Compound  Space group  System  Method  Remark  Result  observed
nickel indium antimonide (Ni2InSb)  Pmn2_1  uniaxial strain ∥ [001]: -3%  GGA-PBEsol  -  calculated bandgap energy 0.00 eV  -
MgGeN2 (magnesium germanium nitride)  P3m1  -  PET-MAD-S 1.6 (machine-learned potential)  -  volume per atom 12.0 Å³/atom  -
ZnGeN2 (zinc germanium nitride)  Pna2_1  at the lattice parameters of ZnSiN2  GGA-PBE  without LO-TO splitting  top zone-centre optical mode 835 cm⁻¹  unstrained ZnGeN2 (Pna21): highest zone-centre phonon 785.9 cm⁻¹ (single crystal, polarized micro-Raman)
Ag5AuIn2  C222  -  LAK  -  calculated bandgap energy 0.00 eV  -
PtAs2 (platinum diarsenide)  Pnnm  -  RPBE  -  electronic density of states near the Fermi level (within about 0.2 eV) 0.152 states/eV per atom  -
B2PN  P-4m2  -0.8% (001) biaxial strain  GGA-PBEsol  doubtful: the gap is so narrow that the bands may be inverted  electron band mass 0.22 m₀  -
Si3C2Ge  Imm2  -3% (001) biaxial strain  GGA-PBE  -  volume per atom 12.9 Å³/atom  -
Ti5ZrC2N2  C2  -  WC  -  electronic density of states near the Fermi level (within about 0.2 eV) 0.779 states/eV per atom  -
intermetallic YVCoAu  Amm2  -  SevenNet-0 (machine-learned potential)  -  lowest zone-center optical phonon frequency (negative if imaginary) -71.63 cm⁻¹  -
BaSrHgAs2  P3m1  -  GGA-PBE  -  elastic stiffness coefficient c44 20.09 GPa  -
magnesium tin oxide (MgSn2O5)  Cmcm  -  GGA-PBE  -  volume per atom 13.5 Å³/atom  -
GaInSeTe  R3m  -3% (0001) biaxial strain  PBE+D3(BJ)  -  ε_⊥ (normal to the (0001) plane) 2.032 %  -
wurtzite CdTe  P63mc  +3% biaxial strain in the (0001) plane, other dimensions held  GGA-PBE  without LO-TO splitting  top zone-centre optical mode 126 cm⁻¹  unstrained CdTe (F-43m): highest zone-centre phonon 141 cm⁻¹ (Raman scattering)
Bi5SbSe6  P3m1  -  SevenNet-0+D3(BJ) (machine-learned potential)  -  E_form -0.33 eV/atom  -
PrCo4B4  P42/n  -  GGA-PBE  -  lattice parameter a 7.083 angstrom; lattice constant c 3.793 angstrom  a = 7.085, c = 3.815 Å (298 K)
LiScAs2O7  C2  +1.2% uniaxial strain along [100]  GGA-PBE  -  reciprocal of the direction-averaged inverse hole effective mass 3.284 m₀  -